Compound	Space group	System	Theory	Remark	Result	observed
AlRuLa2O6	C2/m, no. 12	-	optB88-vdW	-	net magnetization 0.10 μ_B/atom	-
SnGe3S2Se2	Pm	+1.2% uniaxial strain along [010]	PBEsol	-	calculated lowest direct bandgap 0.893 eV	-
Ga5Sb4As	R3m	-	PET-OMat-S (machine-learned potential)	-	arithmetic mean of the Voigt and Reuss shear moduli 29.54 GPa; E_Hill 73.09 GPa; stiffness matrix element C11 90.49 GPa; stiffness matrix element C12 27.15 GPa; stiffness matrix element C13 20.78 GPa; stiffness matrix element C33 98.65 GPa	-
rock-salt scandium nitride	-	-	PET-MAD-S 1.6 (machine-learned potential)	without LO-TO splitting	highest optical phonon frequency at Γ 365 cm⁻¹	ScN (Fm-3m): highest zone-centre phonon = 340.7 cm⁻¹ (film, spectroscopic ellipsometry)
ordered Sn0.125Si0.875	P3m1, no. 156	(0001) in-plane biaxial strain of -1%	GFN1-xTB (tight binding)	-	cell volume per atom 22.7 A^3/atom	-
ordered Pb4CdS2.5Te2.5	Cm, no. 8	uniaxial strain ε = +1% along [100]	PBE	-	lattice parameter along the a axis 32.14 Å; lattice parameter b 4.389 Å; lattice parameter c 9.065 Å; density 7.081 g/cm^3; mean nearest-neighbor separation 2.869 Å; shortest Cd–neighbor distance in the first coordination shell 2.614 Å	-
ordered AlP0.25As0.25Sb0.5	Cm, no. 8	-	PET-OMAD-S (machine-learned potential)	without LO-TO splitting	highest optical phonon frequency at Γ 398 cm⁻¹	-
cubic BaTiO3	Pm-3m	-1.2% biaxial strain in the (001) plane	PBEsol	-	calculated lowest direct bandgap 1.862 eV	unstrained BaTiO3 (Pm-3m): band gap = 3.41 eV (thermal gap from high-temperature equilibrium conductivity (above 600 C), conductivity minimum vs PO2)
W3S5Se	-	two-dimensional structure, uniaxially strained by +2.25% along a shortest lattice vector	r²SCAN	-	electron effective mass 0.30 m_e	-
ordered Hf0.5Ti0.5O2	P21, no. 4	uniaxial strain ε = +2% along [001]	PBEsol	-	energy difference ΔE with respect to the unstrained lattice 2.829 meV atom⁻¹; uniaxial tensile stress (negative in compression) 4.713 GPa	-
ordered Zr0.5Ti0.5MoSi4	Pm, no. 6	-	PET-OMAD-S (machine-learned potential)	-	heat of formation -0.49 eV/atom	-
α-boron	R-3m, no. 166	+1.2% shear deformation between [1-100] and [0001]	WC	doubtful	electron effective mass 0.73 m_e	unstrained B (β-rhombohedral, R-3m): electron mass = 4.5 m_e
zinc-blende InP	F-43m	-4.5% biaxial strain in the (001) plane	Vashishta (force field)	-	cell volume per atom 24.5 A^3/atom	unstrained InP (F-43m): volume = 25.27 Å³/atom (diffraction)
BiLiCs2Br6	P4/mmm, no. 123	-	PBE	-	electron effective mass 0.20 m_e	-
InGaO3	R32	-	MACE-MPA-0+D3(BJ) (machine-learned potential)	-	heat of formation -1.90 eV/atom	-
LiAgMnF4	P4122	-	PBE+U	-	heat of formation -2.49 eV/atom	-